[PBEsol] LiIO3 in P63: average volume per atom = 13 A^3/atom [experimental value: volume = 13.44 Å³/atom (diffraction)]
[SG4] BaPtInSn2 in Imm2, biaxial ε_∥ = +0.8%, (001) plane: average volume per atom = 26 A^3/atom
[rMS-RPBEl] Cs2Pd3Se4 in Fmmm (remark: doubtful: it relaxed to a cell whose proportions differ from the given one's by over 8%): average volume per atom = 34 A^3/atom
[vdW-DF] ZrSSe in P3m1, +3% biaxial strain in the (0001) plane: average volume per atom = 28 A^3/atom